First-principles data

Crystal	Space group	System	Theory	Remark	Result	experiment
MnRu2Co	P3m1	-	PBEsol	doubtful	largest spin moment on one atom 0.550 μB	-
PtPdSi2	Pmn2_1	+2% biaxial strain in (010), no Poisson relaxation	r2SCAN	doubtful	energy relative to the unstrained cell 14.36 meV/atom	-
ZrVMn	Imma	-	PBE	-	volume 15.4 Å³ per atom	-
Sc2LuAlO6	P-6m2	-	PBEsol	-	mean electron mass 0.59 electron masses	-
stannite Cu2HgGeS4	I-42m	+2.25% biaxial strain in (001), no Poisson relaxation	r2SCAN	-	lowest optical phonon at the zone centre (negative if imaginary) 45.72 cm⁻¹	-
Ru2CoPdSi8	R-3m	-	MACE-MPA-0 (machine-learned potential)	-	energy of formation -0.30 eV per atom	-
HfS2	-	two-dimensional crystal, uniaxial strain εyy = +3%, y in-plane and ⊥ shortest lattice vector	HSE06	-	ionization potential 6.89 eV	-
TiSnO4	Pnc2	-	PBE	-	static permittivity 22.8	-
Ag7In3	C2	-	PBE+D3(BJ)	-	computed band gap 0.00 eV	-
SnPtS2Se2	-	two-dimensional crystal	WC	doubtful	ionization potential 5.43 eV	-
Ba2CaWO6	I4/m	-1.5% (110) biaxial strain	PBEsol	doubtful	hole mass (harmonic mean over directions) 2.241 m_e	-
Na2BiSbTe4	C2/m	-	PBEsol	-	energy of formation -0.48 eV per atom	-
NaPbI3	Pm-3m	-	HSEsol	-	computed smallest direct gap 1.881 eV	-
L21 Cu2NiSn	-	-	PBEsol	-	density of states within about 0.2 eV of the Fermi level 0.420 states/eV per atom; mean Fermi velocity 7.582 10⁵ m/s	-
monoclinic HfO2	P2_1/c	P = 7.5 GPa	PBE	-	mean electron mass 1.28 electron masses	-
AlN	-	+0.8% strain applied along the [11-20] axis	PET-OMAD-S (machine-learned potential)	-	energy relative to the unstrained cell 0.653 meV/atom; uniaxial stress, positive in tension 2.461 GPa	-
TaSiCSn	P3m1	-	PBE	-	energy of formation 0.29 eV per atom	-
Co2SnPO7	Cm	-	r2SCAN	-	net moment 0.00 μB per atom	-
Ge3Sn	Cm	-	PBE	-	energy of formation 0.06 eV per atom	-
2H delafossite CuAlO2	-	-	PBEsol	without LO-TO splitting	top optical phonon 835 cm⁻¹	CuAlO2 (delafossite, R-3m): highest zone-centre phonon = 767 cm⁻¹ (powder, Raman spectroscopy)
Cd3SSe2	R3	+1% (0001) biaxial strain	r2SCAN	-	mean electron mass 0.11 electron masses	-
TaTi3Si4	Pmmm	+2% strain applied along the [001] axis	PET-OMat-S (machine-learned potential)	-	volume 15.1 Å³ per atom	-
rutile TiO2	P42/mnm	at 4.5 GPa	RPBE+U	-	hole mass (harmonic mean over directions) 2.205 m_e	TiO2 (anatase, I41/amd) at ambient pressure: hole mass = 0.8 m_e (298 K)
ErNbMo4	F-43m	-1% strain applied along the [110] axis	PBEsol	-	density 10.10 g/cm³; mean distance to the nearest neighbour 2.792 Å; shortest distance from Nb to its first shell of neighbours 3.092 Å; longest distance from Nb to its first shell of neighbours 3.265 Å; mean transverse strain 0.461 %	-